Task: estimate the DFT-r2SCAN result for Na4TaSb3O12 (P-1).
Answer: volume 11 Å³ per atom

Q: What does DFT-PBE give for Sn4S6TeSe (R3m)?
A: The volume is 26 Å³ per atom.

Task: estimate the DFT-PBE result for Rh2CdPb3 (Fmm2).
Answer: volume 22 Å³ per atom

Task: estimate the rev-vdW-DF2 result for Ga3Nb3N8 (Pm).
Answer: volume 14 Å³ per atom

Q: What does DFT-PBE give for InAlN2 (R-3m)?
A: The volume is 11 Å³ per atom.

In the lab, PdAs2 (Pa-3) shows a volume of 17.81 Å³/atom (diffraction).
Task: estimate the DFT (LDA) result for PdAs2 (C2/c).
Answer: volume 19 Å³ per atom

Q: What does DFT-PBEsol give for FeB-type YPt (Pnma)?
A: The volume is 21 Å³ per atom.

Task: estimate the DFT-PBEsol result for TaVNb4N6 (P-62m).
Answer: volume 10 Å³ per atom

Task: estimate the GFN1-xTB (tight binding) result for Al4As3P (P63mc).
Answer: volume 22 Å³ per atom

In experiments on CaHCl (P4/nmm), the volume is 16.96 Å³/atom (diffraction).
Q: What does PET-MAD-S 1.6 (machine-learned potential) give for CaHCl (P63/mmc)?
A: The volume is 17 Å³ per atom.

Task: estimate the DFT-r2SCAN result for CoNiSi4 (C2/m).
Answer: volume 13 Å³ per atom

As measured, TiC (Fm-3m) has a volume of 10.13 Å³/atom (diffraction).
Task: estimate the SevenNet-0 (machine-learned potential) result for TiC (I4/mmm).
Answer: volume 10 Å³ per atom

Q: What does DFT-PBEsol give for In2Ga2AsN3 (Fmm2)?
A: The volume is 16 Å³ per atom.

In the lab, BaSnO3 (Pm-3m) shows a volume of 13.87 Å³/atom (diffraction).
Q: What does rigid-ion Morse (force field) give for cubic BaSnO3 (Pm-3m)?
A: The volume is 14 Å³ per atom.

Task: estimate the MACE-MPA-0 (machine-learned potential) result for CsRbO (F-43m).
Answer: volume 29 Å³ per atom

Task: estimate the PET-OMat-S (machine-learned potential) result for Cu2Ag4GaSn (Amm2).
Answer: volume 17 Å³ per atom

Q: What does DFT (LDA) give for CdHgZn2Se4 (Pm)?
A: The volume is 24 Å³ per atom.

In experiments on VO2 (P42/mnm), the volume is 9.77 Å³/atom (diffraction).
Task: estimate the DFT-PBE result for rutile VO2 (P42/mnm).
Answer: volume 10 Å³ per atom

Q: What does DFT-PBEsol give for Al2Ga2P3As (Amm2)?
A: The volume is 21 Å³ per atom.

Q: What does DFT-PBEsol give for Ga7As4Sb3 (R3)?
A: The volume is 26 Å³ per atom.

Task: estimate the DFT-PBEsol result for FeB-type TiSi.
Answer: volume 14 Å³ per atom

Q: What does MACE-MPA-0+D3(BJ) (machine-learned potential) give for ZrTiSi2N4O2 (P1)?
A: The volume is 14 Å³ per atom.

Q: What does DFT-PBEsol give for Sr3CaSi8 (C222)?
A: The volume is 22 Å³ per atom.

Q: What does DFT-PBEsol give for Ge2Sn (P-3m1)?
A: The volume is 27 Å³ per atom.